| Compound | Symmetry | System | Functional | Remark | Result | measured |
|---|---|---|---|---|---|---|
| BaSc2Si3O10 | P2_1/m | - | an optimally tuned hybrid (PBE-based) | - | short-range HFX fraction αSR (tuned) 33.2 %; position variance ⟨r²⟩ − ⟨r⟩² of the tuning Wannier function 0.93 Å² | - |
| Mn8Ge | Fmmm | - | r²SCAN | - | mass density 6.36 g/cc; ΔE vs. competing phases 28 meV per atom; atomization energy per atom 3.35 eV atom⁻¹; Fermi-level density of states 0.57 per eV per atom | - |
| Bi7GaSb8O32 | C2 | - | r²SCAN | - | volume 13.2 Å³ per atom | - |
| YCuW2O8 | P2/c | N_O defect | r²SCAN, against HSE06's band edges | - | ionization energy of the deepest defect level, measured from the nearer band edge 0.30 eV; dopant acceptor ionisation energy from the valence-band edge 0.30 eV | - |
| BaAg2SnTe4 | I222 | - | r²SCAN | - | theoretical Eg 0.00 eV | - |
| Pr4Rh7Sb6 | Im-3m | - | r²SCAN | - | volume 20.9 Å³ per atom | - |
| alpha-Y2Si2O7 | P-1 | - | r²SCAN | - | bulk modulus 137 GPa | Y2Si2O7 (γ, P21/c): bulk modulus = 112 GPa (ceramic) |
| Y2PbO | I-42d | - | r²SCAN | - | bulk modulus 69 GPa | - |
| Ba4GeP4 | P-43n | - | r²SCAN+rVV10 | - | bulk modulus 45 GPa | - |
| UMoO5 | Pcca | - | r²SCAN+U | - | largest atomic magnetic moment 0.89 Bohr magnetons; magnetic polarization J 0.00 T; E(lowest non-FM order) − E(FM) -6 meV per magnetic atom | - |
| Ca2CdS3 | Fdd2 | - | r²SCAN | - | magnetization M 0.00 μ_B/atom | - |
| Y2Co7B3 | P6/mmm | - | r²SCAN | - | largest atomic magnetic moment 1.96 Bohr magnetons; magnetic polarization J 0.48 T; abs((N_↑ − N_↓)/(N_↑ + N_↓)) at EF 61 %; E(lowest non-FM order) − E(FM) 5 meV per magnetic atom | ordered moment = 0.5 μB (for Co, Co 6i1 site, neutron diffraction), saturation moment per atom = 0.1767 μB (polycrystal, 4.2 K, magnetisation to 9 T) |
| perovskite KTaO3 | - | - | HSE06 | - | theoretical lowest direct bandgap 4.23 eV; theoretical Eg (with SOC) 3.44 eV | smallest direct gap = 4.15 eV (295 K, spectroscopic ellipsometry), band gap = 3.5 eV (perovskite, approximate) |
| Ti3W13 | Amm2 | (211) surface | r²SCAN | - | surface energy 3.56 J/m^2 | - |
| Ti2GeN | P63/mmc | - | r²SCAN | - | equilibrium crystal shape (ECS) elongation 1.49; equilibrium crystal shape (ECS) flatness 1; area fraction of the dominant facet family in the Wulff shape 50 %; Wulff-averaged surface energy 1.71 J/m^2; E_f of a 5 nm nanoparticle -1.121 eV atom⁻¹; equilibrium crystal shape (ECS) sphericity Ψ 0.93 | - |
| KNa2CuO2 | I4mm | - | r²SCAN | - | mass density 2.98 g/cc; ΔE vs. competing phases 7 meV per atom; atomization energy per atom 3.33 eV atom⁻¹ | - |
| scheelite-type BaMoO4 | I4_1/a | - | r²SCAN+rVV10 | - | self-trapped hole level depth 2.03 eV; stabilisation energy of the self-trapped hole relative to the delocalised hole 0.626 eV | - |
| ScNbN2 | P6_3/mmc | - | HSE06 | - | valence band complexity factor Nv*K* from HSE06 2.2; smallest principal hole effective mass (HSE06) 0.06 m0; mh* in the heaviest direction (HSE06) 1.25 m0; HSE06 minimum direct VB1–VB2 splitting near the VBM 0.64 eV; assured hole Fermi surface complexity factor (HSE06) 2.2; assured hole density-of-states effective mass (HSE06) 0.15 m0 | - |
| Cd3BeS4 | I-42m | - | r²SCAN+rVV10 | - | mass density 4.52 g/cc; ΔE vs. competing phases 26 meV per atom; atomization energy per atom 3.38 eV atom⁻¹ | - |
| ScB4 | P4/mbm | - | LDA | - | bulk modulus 192 GPa | - |
| Y2VSbO7 | Imma | - | r²SCAN+U | the magnetic order is undecided | largest atomic magnetic moment 1.56 Bohr magnetons; magnetic polarization J 0.17 T; E(lowest non-FM order) − E(FM) 0.0 meV per magnetic atom | - |
| Pb15MgO16 | Cm | - | HSE06+D3 | - | theoretical Eg (with SOC) 2.90 eV; mass density 9.58 g/cc; ΔE vs. competing phases 61 meV per atom | - |
| Mg8Hg3ReS12 | P1 | (02-1) surface | r²SCAN | may be polar | surface energy 0.51 J/m^2 | - |
| HfZrN (130) | Pmn2_1 | - | r²SCAN | - | surface energy 2.28 J/m^2 | - |
| Sc4C3 | I-43d | - | r²SCAN+rVV10 | - | theoretical Eg 0.54 eV | - |
| BaInSb | P4/nmm | - | r²SCAN+rVV10 | - | Wulff-averaged surface energy 0.35 J/m^2; area fraction of the dominant facet family in the Wulff shape 53 %; equilibrium crystal shape (ECS) flatness 1; equilibrium crystal shape (ECS) elongation 1.26; equilibrium crystal shape (ECS) sphericity Ψ 0.88; E_f of a 5 nm nanoparticle -0.603 eV atom⁻¹ | - |
| Pr2NCl3 | Ibam | - | r²SCAN+rVV10 | 4f levels left out | theoretical Eg 3.64 eV | - |
| MgNi3Rh3P4 | P-6m2 | - | r²SCAN | - | magnetization M 0.00 μ_B/atom | - |
| Ba4Mn3O10 | Cmce | - | r²SCAN+U | - | formation enthalpy -2.61 eV atom⁻¹ | - |
| RbTlSe3 | P2_1/c | - | HSE06 | - | theoretical Eg 1.65 eV | - |
| Ag16Al15AsTe8Se24 (1-32) | P1 | - | r²SCAN | - | surface energy 0.35 J/m^2 | - |
| W3B2 | Fddd | - | r²SCAN | - | volume 11.9 Å³ per atom | - |